Q: What does PET-MAD-S 1.6 (machine-learned potential) give for ordered Sc$_{0.5}$In$_{0.25}$Al$_{0.25}$N (space group R3m, rhombohedral)?
A: The polycrystalline shear modulus in the Voigt-Reuss-Hill approximation is 140.9 GPa, the modulus of elasticity (Hill average) is 346.7 GPa, the c$_{11}$ is 419.7 GPa, the c$_{12}$ is 132.7 GPa, the c$_{13}$ is 92.97 GPa and the c$_{33}$ is 451.2 GPa.

Task: estimate the MACE-MPA-0 (machine-learned potential) result for ordered Na$_{0.5}$Li$_{0.5}$LaHf$_2$O$_6$ (space group P1, triclinic).
Answer: polycrystalline shear modulus in the Voigt-Reuss-Hill approximation 82.88 GPa, modulus of elasticity (Hill average) 208.9 GPa, Poisson's ratio ν$_H$ in the Hill approximation 0.260, polycrystalline longitudinal sound velocity 5.804 km s⁻¹, transverse sound velocity v$_t$ of the polycrystalline aggregate 3.304 km s⁻¹ and θ$_D$^el 461.8 K

Q: What does SevenNet-l3i5 (machine-learned potential) give for spinel cadmium chromium sulfide?
A: The polycrystalline shear modulus in the Voigt-Reuss-Hill approximation is 26.76 GPa, the modulus of elasticity (Hill average) is 71.98 GPa, the c$_{11}$ is 102.4 GPa, the c$_{12}$ is 65.03 GPa and the c$_{44}$ is 34.06 GPa.

Task: estimate the MEAM (force field) result for Fe7Co6Ni (space group P2/m).
Answer: polycrystalline shear modulus in the Voigt-Reuss-Hill approximation 75.56 GPa and modulus of elasticity (Hill average) 202.5 GPa

Task: estimate the PET-MAD-S 1.6 (machine-learned potential) result for ordered Sc$_{0.5}$In$_{0.5}$N (space group C2/m, monoclinic).
Answer: polycrystalline shear modulus in the Voigt-Reuss-Hill approximation 118.5 GPa, modulus of elasticity (Hill average) 295.2 GPa, Poisson's ratio ν$_H$ in the Hill approximation 0.246, polycrystalline longitudinal sound velocity 7.337 km s⁻¹, transverse sound velocity v$_t$ of the polycrystalline aggregate 4.260 km s⁻¹ and θ$_D$^el 615.7 K

Task: estimate the DFT (LDA) result for wurtzite indium(III) phosphide (space group P6$_3$mc, hexagonal).
Answer: polycrystalline shear modulus in the Voigt-Reuss-Hill approximation 33.17 GPa, modulus of elasticity (Hill average) 85.86 GPa and relative energy vs. the sphalerite-type polymorph 5.73 meV/atom
Experimentally, InP (F-43m) has a shear modulus of 33 GPa and a Young's modulus of 86 GPa.

Q: What does PET-MAD-S 1.6 (machine-learned potential) give for PdSi$_2$Zr (space group Pmc2$_1$, orthorhombic)?
A: The polycrystalline shear modulus in the Voigt-Reuss-Hill approximation is 52.09 GPa, the modulus of elasticity (Hill average) is 137.9 GPa, the Poisson's ratio ν$_H$ in the Hill approximation is 0.324, the polycrystalline longitudinal sound velocity is 5.575 km s⁻¹, the transverse sound velocity v$_t$ of the polycrystalline aggregate is 2.848 km s⁻¹ and the θ$_D$^el is 373.8 K.

Q: What does MACE-MPA-0 (machine-learned potential) give for zinc-blende ZnSe (space group F-43m, cubic)?
A: The polycrystalline shear modulus in the Voigt-Reuss-Hill approximation is 26.41 GPa, the modulus of elasticity (Hill average) is 68.74 GPa, the c$_{11}$ is 78.51 GPa, the c$_{12}$ is 47.25 GPa, the c$_{44}$ is 37.53 GPa and the Poisson's ratio ν$_H$ in the Hill approximation is 0.301.
Experiment gives it a shear modulus of 28.9 GPa (polycrystal, ultrasonic pulse-echo overlap), a Young's modulus of 71 GPa (polycrystal), a C11 of 89.5 GPa (zinc blende), a C12 of 48.8 GPa (cubic ZnS structure), a C44 of 40.5 GPa (cubic) and a Poisson's ratio of 0.28 (sphalerite, CVD material).

Task: estimate the DFT (LDA) result for indium(III) antimonide (space group F-43m, cubic) (on the lattice of GaSb).
Answer: polycrystalline shear modulus in the Voigt-Reuss-Hill approximation 17.71 GPa, modulus of elasticity (Hill average) 50.37 GPa, c$_{11}$ 121.6 GPa, c$_{12}$ 100.6 GPa and c$_{44}$ 25.11 GPa
Measurements on unstrained InSb (F-43m) find a shear modulus of 22.1 GPa (isotropic average of measured elastic constants), a C11 of 66.69 GPa (single crystal, 300 K), a C12 of 38 GPa and a C44 of 30.2 GPa (single crystal, 300 K). Measurements on unstrained InSb (zincblende, F-43m) find a Young's modulus of 61.9 GPa (isotropic polycrystal average).

Task: estimate the DFT (PBEsol) result for cubic calcium titanium oxide.
Answer: polycrystalline shear modulus in the Voigt-Reuss-Hill approximation 110.8 GPa, modulus of elasticity (Hill average) 278.1 GPa, c$_{11}$ 366.2 GPa, c$_{12}$ 100.8 GPa and c$_{44}$ 98.22 GPa
In experiments on CaTiO3 (perovskite, Pnma), the shear modulus is 104 GPa.

Task: estimate the rigid-ion Morse (force field) result for zirconium germanate (space group P2$_1$, monoclinic) (remark: doubtful: it relaxed to a cell whose proportions differ from the given one's by over 8%).
Answer: polycrystalline shear modulus in the Voigt-Reuss-Hill approximation 121.5 GPa, modulus of elasticity (Hill average) 314.9 GPa, Poisson's ratio ν$_H$ in the Hill approximation 0.297, polycrystalline longitudinal sound velocity 8.552 km s⁻¹, transverse sound velocity v$_t$ of the polycrystalline aggregate 4.598 km s⁻¹ and θ$_D$^el 687.7 K

Q: What does MACE-MPA-0+D3(BJ) (machine-learned potential) give for LiInSn2O6 (space group Pmm2)?
A: The polycrystalline shear modulus in the Voigt-Reuss-Hill approximation is 24.76 GPa and the modulus of elasticity (Hill average) is 68.27 GPa.

Q: What does PET-OMat-S (machine-learned potential) give for AgCuNi$_4$Sn$_2$ (space group R-3m, rhombohedral)?
A: The polycrystalline shear modulus in the Voigt-Reuss-Hill approximation is 23.84 GPa, the modulus of elasticity (Hill average) is 67.68 GPa, the c$_{11}$ is 224.7 GPa, the c$_{12}$ is 114.2 GPa, the c$_{13}$ is 88.92 GPa and the c$_{33}$ is 230.2 GPa.

Task: estimate the PET-OMat-S (machine-learned potential) result for Cl$_6$Cs$_2$LiSb (space group P4/mmm, tetragonal).
Answer: polycrystalline shear modulus in the Voigt-Reuss-Hill approximation 8.78 GPa, modulus of elasticity (Hill average) 22.14 GPa, c$_{11}$ 47.35 GPa, c$_{12}$ 10.01 GPa, c$_{13}$ 8.61 GPa and c$_{33}$ 13.80 GPa

Q: What does DFT (LDA) give for KS$_2$Y (space group R-3m, rhombohedral)?
A: The polycrystalline shear modulus in the Voigt-Reuss-Hill approximation is 33.86 GPa, the modulus of elasticity (Hill average) is 84.08 GPa, the c$_{11}$ is 106.5 GPa, the c$_{12}$ is 29.09 GPa and the c$_{13}$ is 32.28 GPa.

Q: What does DFT (PBEsol) give for lutetium hafnate pyrochlore?
A: The polycrystalline shear modulus in the Voigt-Reuss-Hill approximation is 97.71 GPa, the modulus of elasticity (Hill average) is 248.7 GPa, the c$_{11}$ is 331.6 GPa, the c$_{12}$ is 107.7 GPa and the c$_{44}$ is 89.23 GPa.

Task: estimate the GFN1-xTB (tight binding) result for 2H-tungsten disulphide (remark: doubtful: it relaxed to a cell whose proportions differ from the given one's by over 8%).
Answer: polycrystalline shear modulus in the Voigt-Reuss-Hill approximation 36.71 GPa, modulus of elasticity (Hill average) 92.25 GPa, c$_{11}$ 204.3 GPa, c$_{12}$ 39.85 GPa and c$_{13}$ 15.09 GPa
Experimentally, WS2 (P63/mmc) has a Young's modulus of 302.4 GPa (monolayer).

Q: What does CHGNet 0.3.0 (machine-learned potential) give for O$_6$Pt$_3$Te (space group R3, rhombohedral) (remark: doubtful: it relaxed to a cell whose proportions differ from the given one's by over 8%)?
A: The polycrystalline shear modulus in the Voigt-Reuss-Hill approximation is 18.25 GPa, the modulus of elasticity (Hill average) is 47.68 GPa, the c$_{11}$ is 139.0 GPa, the c$_{12}$ is 46.38 GPa, the c$_{13}$ is 13.88 GPa and the c$_{33}$ is 35.18 GPa.

Task: estimate the MACE-MPA-0+D3(BJ) (machine-learned potential) result for KS$_2$Sb (space group R-3m, rhombohedral).
Answer: polycrystalline shear modulus in the Voigt-Reuss-Hill approximation 21.38 GPa, modulus of elasticity (Hill average) 55.07 GPa, c$_{11}$ 76.35 GPa, c$_{12}$ 28.07 GPa, c$_{13}$ 31.14 GPa and c$_{33}$ 58.25 GPa

Task: estimate the DFT (PBEsol) result for hafnium orthosilicate (space group F-43m, cubic).
Answer: polycrystalline shear modulus in the Voigt-Reuss-Hill approximation 21.86 GPa, modulus of elasticity (Hill average) 61.55 GPa, c$_{11}$ 131.1 GPa, c$_{12}$ 102.0 GPa and c$_{44}$ 28.69 GPa
Measurements on HfSiO4 (I41/amd) find a Young's modulus of 297 GPa (powder, nanoindentation).

Q: What does SevenNet-0 (machine-learned potential) give for Mg4ZnO5 (space group R-3m)?
A: The polycrystalline shear modulus in the Voigt-Reuss-Hill approximation is 80.74 GPa, the modulus of elasticity (Hill average) is 203.6 GPa, the c$_{11}$ is 264.1 GPa, the c$_{12}$ is 86.57 GPa, the c$_{13}$ is 76.02 GPa and the c$_{33}$ is 271.7 GPa.

Q: What does r2SCAN+D4 give for zinc-blende CdSe (space group F-43m)?
A: The polycrystalline shear modulus in the Voigt-Reuss-Hill approximation is 14.72 GPa, the modulus of elasticity (Hill average) is 40.46 GPa, the c$_{11}$ is 64.31 GPa, the c$_{12}$ is 48.30 GPa and the c$_{44}$ is 22.12 GPa.
Experimentally, CdSe (F-43m) has a Young's modulus of 53 GPa (film, on GaSb (211)B substrate, nanoindentation). Experimentally, CdSe (P63mc) has a shear modulus of 15 GPa (polycrystal, 298 K).

Task: estimate the GFN1-xTB (tight binding) result for elemental silver (space group Fm-3m, cubic).
Answer: polycrystalline shear modulus in the Voigt-Reuss-Hill approximation 21.12 GPa, modulus of elasticity (Hill average) 59.66 GPa, c$_{11}$ 131.0 GPa, c$_{12}$ 104.4 GPa and c$_{44}$ 28.80 GPa
As measured, it has a shear modulus of 29 GPa (fcc), a Young's modulus of 79 GPa (fcc), a C11 of 123 GPa, a C12 of 93 GPa (cubic, single crystal, 298 K, adiabatic) and a C44 of 46.1 GPa.

Q: What does DFT (PBE) give for ordered Sn$_{0.5}$Ge$_{0.5}$ (space group F-43m, cubic)?
A: The polycrystalline shear modulus in the Voigt-Reuss-Hill approximation is 29.32 GPa, the modulus of elasticity (Hill average) is 72.63 GPa, the c$_{11}$ is 74.53 GPa, the c$_{12}$ is 32.16 GPa and the c$_{44}$ is 36.45 GPa.